r2SCAN+D3(BJ) run on Sn₂PtS₆ in C2/m finished: volume per atom = 21.6 A^3/atom
r²SCAN run on VRh₄Pt₄ in I4/mmm finished: volume per atom = 14.3 A^3/atom
PET-OMat-S (machine-learned potential) run on Pd₃Al in P4/mbm finished: volume per atom = 14.9 A^3/atom
PET-MAD-S 1.6 (machine-learned potential) run on ZrPd₂In in P4/mmm finished: volume per atom = 18.5 A^3/atom
SevenNet-0 (machine-learned potential) run on Sc3O in P6322 finished: volume per atom = 17.5 A^3/atom
rev-vdW-DF2 run on ScInSe3 in Cmc21 finished: volume per atom = 25.6 A^3/atom
r²SCAN run on L12 ScAl₃ finished: volume per atom = 17.1 A^3/atom
PBEsol run on ZnAl₅ in P2/m finished: volume per atom = 15.9 A^3/atom
PET-OMAD-S (machine-learned potential) run on LaYAgCu in F-43m finished: volume per atom = 23.5 A^3/atom
HSE06 run on Nb₆AgHg₃ in Amm2 finished: volume per atom = 18.7 A^3/atom
r²SCAN run on MgZnS2 in Pmn21 finished: volume per atom = 21.1 A^3/atom
PET-MAD-S 1.6 (machine-learned potential) run on Ba₈AuIn₂ in C2/m finished: volume per atom = 43.8 A^3/atom
rev-vdW-DF2 run on HgS in Pnma finished: volume per atom = 24.8 A^3/atom; vs experiment: HgS (F-43m): volume = 25.05 Å³/atom (diffraction)
r²SCAN run on Cs₂Rb₂K₄PdPt₃Te₈ in P1 finished: volume per atom = 35.2 A^3/atom
HSE06 run on ZrFeP in Pnma finished: volume per atom = 13.6 A^3/atom
r2SCAN+rVV10 run on RuPd2O6 in P-31m finished: volume per atom = 11.3 A^3/atom
MACE-MPA-0 (machine-learned potential) run on Ta₂Ru₃Rh₃ in Pm finished: volume per atom = 14.8 A^3/atom
r²SCAN run on V₂Ir₃Zn in P4/mmm finished: volume per atom = 13.7 A^3/atom
HSE06 run on Fe₁₃Co₂Ir in P4/mmm finished: volume per atom = 12.4 A^3/atom
r²SCAN run on Cu₂AlBS₄ in C2 finished: volume per atom = 16.1 A^3/atom
r²SCAN run on ordered Sn₀.₆Si₀.₄ in Imma finished: volume per atom = 28.6 A^3/atom
PBEsol run on Sc₂RuAl₃ in P6₃/mmc finished: volume per atom = 16.9 A^3/atom
PBEsol run on CoAuCu₄Sn₆ in C2/m finished: volume per atom = 18.5 A^3/atom
MACE-MPA-0 (machine-learned potential) run on Ba₃GeO in Pm-3m finished: volume per atom = 31.4 A^3/atom